First-principles data

According to rVV10, lead on the gallium site (site 1 of 2) in trigonal GeGa2Sb2Te7 in P3m1 (1 of 8 replaced) has a lattice constant a of 4.282 Å, a lattice parameter c of 23.65 Å, an average bond length at the dopant site (6 nearest neighbors) of 3.181 Å and a relative variation of the volume per atom of 1.723 %.
According to r²SCAN, a neutral Na-on-Nb antisite in KNaSbNbO6 in F-43m (40-atom cell) (remark: doubtful: the moment doesn't fit the electron count, so bands are partly filled on this k-mesh) has a net spin magnetic moment per cell of 3.334 μ_B and a largest atomic spin magnetic moment of 0.330 μ_B.
According to r²SCAN, TaNbN2 in Pc (remark: doubtful) has an effective mass of electrons of 0.48 m_e.
At the RPBE level, W substituting for Re in cubic ReO3 in Pm-3m (1 in 8) (remark: doubtful) shows a substitution energy E_sub of -2.1 eV.
At the r²SCAN level, bromine on the selenium site in tetragonal Ag2Na2SeTe in P4mm (1 of 4 replaced) shows a calculated widest band gap in the vicinity of the Fermi level of 0.792 eV and a calculated E_LUMO − E_HOMO of 0.000 eV.
According to DFT-LDA, rhombohedral Al4Cd2Se7S in R3m has a mass density of 5.022 g/cm3, a mean nearest-neighbour distance of 2.512 Å, a lattice constant a of 7.537 Å, a lattice parameter c of 18.50 Å, an average distance from S to its 4 nearest neighbors of 2.463 Å and an average distance from Se to its 4 nearest neighbors of 2.550 Å.
At the r²SCAN+D4 level, antimony on the tellurium site in trigonal Ga4TeSeS2 in P3m1 (1 of 4 replaced) (remark: doubtful: it includes the strain energy of another functional's geometry) shows a substitution energy E_sub of 1.0 eV.
At the GGA-PBEsol level, cubic SnRb2I6 (remark: doubtful) shows a G_VRH of 2.57 GPa, a Young's modulus (Voigt–Reuss–Hill average) of 7.20 GPa, a second-order elastic constant C11 of 12.62 GPa, a second-order elastic constant C12 of 12.30 GPa, a second-order elastic constant C44 of 7.78 GPa and a ν_H of 0.403.
According to GGA-PBEsol, the (110) surface of SnSiO4 in C2221 (15.3 Å film) has a surface formation energy of 0.5 J/m^2.
At the GGA-PBEsol level, the (010) facet of monoclinic Al5Cu4Au in Cm (film 6.2 angstroms in thickness) (remark: doubtful) shows a density of electronic states g(E) within roughly 0.2 eV on either side of the Fermi level of 0.398 states/eV per atom.
At the PBE+D3(BJ) level, a two-dimensional crystal of rhombohedral ZrNCl in R-3m (layer number N = 1) shows an ionization energy of 6.7 eV.
At the GGA-PBEsol level, vanadium on the niobium site in cubic Co4NbTi in F-43m (1 of 4 replaced) (remark: doubtful) shows a net spin magnetic moment per cell of 4.542 μ_B and a largest atomic spin magnetic moment of 0.305 μ_B.
At the GGA-PBEsol level, cubic Ag3CuBr4 in P-43m shows a ΔE_f of -0.4 eV per atom.
According to SCAN, monoclinic V2LiNaO6 in C2/c has a calculated bandgap energy of 3.4 eV.
At the DFT-LDA level, the (11-20) facet of 2H-AlCuO2 in P63/mmc (film 7.1 angstroms in thickness) (remark: doubtful: it includes the strain energy of another functional's geometry) shows a surface formation energy of 1.7 J/m^2.
At the GGA-PBEsol level, carbon on the nitrogen site (next to 3 Nb and 3 Ta) in hexagonal Nb3Ta2N5 in P-6m2 (dopant: C, 6.67%) shows a lattice constant a of 2.937 Å, a lattice parameter c of 14.30 Å, an average bond length at the dopant site (6 nearest neighbors) of 2.216 Å and a relative variation of the volume per atom of 0.291 %.
According to HSE06@PBE, the (001) facet of monoclinic Ge4Si in C2/m (hydrogen-terminated film, 11.0 Å thick) has an electron affinity (EA) of 3.3 eV.
According to DFT-LDA, the (0001) facet of rhombohedral AlGaO3 in R-3 (film 13.4 angstroms in thickness) has an electron affinity (EA) of 3.5 eV.
According to r²SCAN, D03-ordered AlFe3 has a density of electronic states g(E) within roughly 0.2 eV on either side of the Fermi level of 0.946 states/eV per atom, a mean carrier speed at the Fermi energy of 3.050 10⁵ m/s, a spin polarization ratio near the Fermi energy of -64.37 % and a largest atomic spin magnetic moment of 2.578 μ_B. Experiment gives AlFe3 (Fm-3m) an ordered moment of 1.5 μB (for Fe).
According to GGA-PBE, silicon on the gallium site in orthorhombic GaCuPCl in I212121 (dopant: Si, 12.5%) (remark: doubtful) has a net spin magnetic moment per cell of 0.089 μ_B and a largest atomic spin magnetic moment of 0.008 μ_B.
According to GGA-PBE, the (11-20) facet of rhombohedral ZnSiN2 in R3m (film 9.2 angstroms in thickness) has a mean nearest-neighbour distance of 1.771 Å, a height difference between the highest and lowest nuclei in the film of 8.517 Å and a min. internuclear distance of 1.644 Å.
According to HSE03, orthorhombic Ga3InAs4 in Amm2 has a calculated bandgap energy of 0.6 eV. In experiments on In0.25Ga0.75As (alloy, F-43m), the band gap is 1.18 eV (film, strained on GaAs, optical measurement).
According to RPBE, a neutral carbon interstitial in orthorhombic CoFe3B4 in Amm2 (24-atom host supercell) has a density of electronic states g(E) within roughly 0.4 eV on either side of the Fermi level of 0.615 states/eV per atom, a spin polarization ratio near the Fermi energy of -20.48 %, a net spin magnetic moment per cell of 4.808 μ_B and a largest atomic spin magnetic moment of 0.790 μ_B.
According to GGA-PBE, the (0001) facet of α-Al3Y (film 6.8 angstroms in thickness) (remark: doubtful: it includes the strain energy of another functional's geometry) has a surface formation energy of 1.2 J/m^2.